1. Co1 Fe2 Ni1 (Pmmm, No. 47): RPBE calculated Eg 0.00 eV
2. β-Si3N4, C-for-N substitution (C_N) (site 1 of 2), 1-in-16 replacement: PBE lattice constant a 7.702 angstrom, cell length c 2.952 angstrom, mean dopant-site bond length (CN = 3) 1.815 angstrom, volume change per atom 1.291 %
3. Na2MgCl4 (Pbam), (100) surface, 6.9 Å film: PET-MAD-S 1.6 (machine-learned potential) γ_surf 0.37 J m⁻²
4. Al1 As3 Ga2 (P63mc, No. 186), Cd-for-Ga substitution (Cd_Ga) (site 2 of 2), 1-in-12 replacement: r²SCAN lattice constant a 4.004 angstrom, cell length c 19.91 angstrom, mean dopant-site bond length (CN = 4) 2.602 angstrom, volume change per atom 1.049 %
5. rutile-type RuO2: SevenNet-0 (machine-learned potential) volume 10.8 Å³/atom [experiment: volume 10.46 Å³/atom (diffraction)]
6. Al2 Ga2 In1 Sb5(11-20) surface (R3m, No. 160), 4.4 Å thick: PBEsol IP 4.95 eV
7. Si8 Ti3 Zr1 (Amm2, No. 38), Ge-for-Si substitution (Ge_Si) (next to 4 Si and 4 Ti), 1-in-24 replacement: PBEsol DOS within ~0.4 eV of EF 0.291 states/eV per atom
8. C1 F1 O3 Rb1 Sr1, film with its surfaces parallel to the (11-20) planes, approximately 8 Å thick, with S on the outermost O sites: PBEsol calculated Eg 3.12 eV
9. Bi1 Br1 O4 Sc2, film with its surfaces parallel to the (101) planes, approximately 7 Å thick, indexed in the ordered unit cell, with Se on the outermost O sites: HSEsol calculated Eg 3.48 eV
10. Ge2 Si3 Sn1 (P3m1, No. 156): PBEsol lattice constant a 4.021 angstrom, cell length c 9.912 angstrom, crystallographic density Dx 4.166 g/cc, average distance from each atom to its closest neighbor 2.430 angstrom, minimum interatomic distance excluding H atoms 2.356 angstrom
11. Ag2 Ba1 S4 Ti1 (I222, No. 23): rev-vdW-DF2 (remark: doubtful: it includes the strain energy of another functional's geometry) heat of formation -1.21 eV atom⁻¹
12. Cd3 Te4 Zn1 (P-43m, No. 215), Au-for-Zn substitution (Au_Zn), 1-in-4 replacement: SevenNet-l3i5 (machine-learned potential) substitution energy 1.03 eV